HSE06@PBE run on rock-salt NaCl in Fm-3m finished: calculated E_gap = 6.47 eV [observed: band gap = 8.5 eV (rock-salt, approximate)]
GW (G0W0 from PBEsol) run on tetragonal KLiSe in P4/nmm finished: calculated E_gap = 4.21 eV
RPBE run on hexagonal AlCu3 in P-6m2, using the NiCu3 cell parameters finished: calculated E_gap = 0.00 eV
optB88-vdW run on tetragonal LaSF in P4/nmm finished: calculated E_gap = 1.52 eV [observed: optical gap = 2.8 eV (at an unstated temperature)]
HSE06 run on Cs2PbCl6 in Fm-3m, +2.4% biaxial strain in the (001) plane, other dimensions held finished: calculated E_gap = 2.62 eV
PBE0@PBE run on SnSi7 in I-42m finished: calculated E_gap = 1.59 eV
r2SCAN run on Ti3NbCN3 in P4mm, on the lattice of Ti3HfCN3 finished: calculated E_gap = 0.00 eV
HSE06 run on cubic Na4ClF3 in Pm-3m finished: calculated E_gap = 7.47 eV
MS2 run on zinc-blende MgSe in F-43m finished: calculated E_gap = 3.39 eV [observed: band gap = 4.05 eV (zinc blende, 300 K)]
GW (G0W0 from PBE) run on galena (PbS) in Fm-3m, +1.2% equibiaxial strain in (001) finished: calculated E_gap = 0.83 eV [observed: unstrained PbS (cubic, Fm-3m): band gap = 0.41 eV (298 K)]
PBEsol run on rhombohedral NaNCO in R3m, +0.5% equibiaxial strain in (0001) finished: calculated E_gap = 4.38 eV
r2SCAN run on tetragonal LuBi2O4Cl in P4/mmm finished: calculated E_gap = 1.77 eV